Calculated properties

Within PBE+D3(BJ), monoclinic Pt3HfS8 [No. 12] is found to have a mean electron mass of 0.48 electron masses.
Within DFT-PBE, tetragonal Zr3HfO8 [No. 115] (-1.5% biaxial strain parallel to (001)) is found to have a volume of 11.2 Å³ per atom.
hexagonal ReSTe [No. 187] was studied in PBE+D3(BJ), where its net moment equals 0.06 μB per atom.
graphite (C) [P63/mmc] (+2% biaxial strain in the (0001) plane) was studied in vdW-DF, where its volume equals 9.8 Å³ per atom. Experiment gives unstrained C (P63/mmc) a volume of 8.82 Å³/atom (diffraction).
hexagonal NbSTe [No. 187] was studied in r2SCAN+D3(BJ), where its density of states within about 0.2 eV of the Fermi level equals 1.099 states/eV per atom.
Within DFT-r2SCAN, hexagonal HfWS4 [No. 187] (remark: doubtful) is found to have a density of states within about 0.2 eV of the Fermi level of 0.134 states/eV per atom.
tetragonal SnHfO4 [No. 115] was studied in DFT-PBE, where its volume equals 11.6 Å³ per atom.
Within DFT-r2SCAN, a 2D slab of GST-124 (remark: doubtful) is found to have an electron affinity of 4.17 eV.
tetragonal Ti2ScKO6 [No. 123] was studied in DFT (LDA) (remark: doubtful), where its mean electron mass equals 0.51 electron masses.
monoclinic Na5In3O4 [No. 12] was studied in SevenNet-0 (machine-learned potential), where its shear modulus (Hill average) equals 19.23 GPa, its Young's modulus (Hill average) equals 49.65 GPa, its Poisson's ratio (Hill average) equals 0.291, its longitudinal speed of sound in a polycrystal equals 4.011 km/s, its transverse speed of sound in a polycrystal equals 2.178 km/s and its elastic Debye temperature equals 276.7 K.
Within DFT-PBEsol, Ba2CaFeO4 [Pmmm] is found to have a density of 5.378 g/cm³, a mean distance to the nearest neighbour of 2.167 Å, a lattice constant a of 3.734 Å, a lattice constant b of 4.309 Å, a lattice constant c of 8.340 Å and a mean distance from the Ba site to its 8 nearest neighbours of 2.826 Å.
monoclinic Sn2GeSi5 [No. 8] was studied in MACE-MPA-0 (machine-learned potential), where its volume equals 24.2 Å³ per atom.